Calculated properties

PBE run on orthorhombic Ta3NaO8 [Pmmn] finished: calculated band gap = 3.22 eV
GLLB-SC run on half-Heusler PtTiGe [F-43m], +1.6% biaxial strain in the (001) plane finished: calculated band gap = 1.31 eV
PBE0@PBE run on trigonal ordered In0.5Ga0.5N [P3m1] finished: calculated band gap = 1.65 eV [measured: In0.5Ga0.5N (alloy, wurtzite, P63mc): band gap = 1.75 eV (film, 295 K, optical absorption)]
PBEsol run on trigonal CoCu [P-3m1] finished: calculated band gap = 0.00 eV
PBE run on zinc-blende GaAs [F-43m], -3% biaxial strain in the (001) plane, other dimensions held finished: calculated band gap = 0.53 eV [measured: unstrained GaAs (sphalerite, F-43m): band gap = 1.42 eV (298 K)]
GW (G0W0 from PBE) run on CuPt-ordered GaAlAs2 [R3m] finished: calculated band gap = 1.45 eV
PBE+D3(BJ) run on Ga5P3As2 [R3m] finished: calculated band gap = 1.17 eV [measured: GaAs0.4P0.6 (alloy, F-43m): band gap = 2.1 eV (300 K)]
HSE06 run on cubic ZnTi [Pm-3m], at 9 GPa finished: calculated band gap = 0.00 eV
HSE06 run on pyrophanite (MnTiO3) [R-3] (remark: not the ground state) finished: calculated band gap = 3.09 eV
HSE06@PBE run on α-cristobalite germanium oxide, +1.2% biaxial strain in the (001) plane finished: calculated band gap = 5.28 eV [measured: unstrained GeO2 (amorphous): optical gap = 5.6 eV (absorption edge, fused glass)]
r2SCAN run on rhombohedral Sn3Si4Ge7 [R3m] finished: calculated band gap = 0.00 eV
LDA run on Al5YN6 [P4/mmm] finished: calculated band gap = 0.36 eV
SCAN run on monoclinic ordered In0.25Al0.75P0.25As0.75 [Pm] finished: calculated band gap = 1.38 eV
HSE06@PBE run on GaAlPSb [R3m] finished: calculated band gap = 0.91 eV
GW (G0W0 from PBE) run on trigonal ordered Na0.75Li0.25S [P-3m1], +1.2% biaxial strain in the (0001) plane finished: calculated band gap = 2.95 eV
PBE+D3 run on white tin (tin), +2% biaxial strain in the (001) plane finished: calculated band gap = 0.00 eV [measured: unstrained Sn (I41/amd): band gap = 0 eV (a metal, no gap)]
revTPSS run on monoclinic SnSi2O6 [C2], +5.4% shear strain between [001] and [010] finished: calculated band gap = 3.53 eV
PBEsol run on CrCoS2I2, two-dimensional structure finished: calculated band gap = 0.00 eV
PBE run on BaCaZr2O6 [Imm2] finished: calculated band gap = 3.67 eV
PBE run on tetragonal ordered Cs0.5Rb0.5GeI3 [P4/mmm] finished: calculated band gap = 0.36 eV
rev-vdW-DF2 run on VSeTe [P-3m1], on the lattice of MoSeTe finished: calculated band gap = 0.00 eV
PBEsol run on orthorhombic Ag4Pt4CoFe3 [Pmm2] finished: calculated band gap = 0.00 eV
HSE06@PBE run on InGa3N4 [Cm], -1% biaxial strain in the (100) plane finished: calculated band gap = 1.98 eV [measured: InGa3N4 (alloy, P63mc): band gap = 2.55 eV (film, 105 nm, 295 K, optical transmission)]
GW (G0W0 from PBE) run on orthorhombic perovskite barium titanium oxide finished: calculated band gap = 4.03 eV [measured: BaTiO3 (P4mm): band gap = 3.2 eV (undoped)]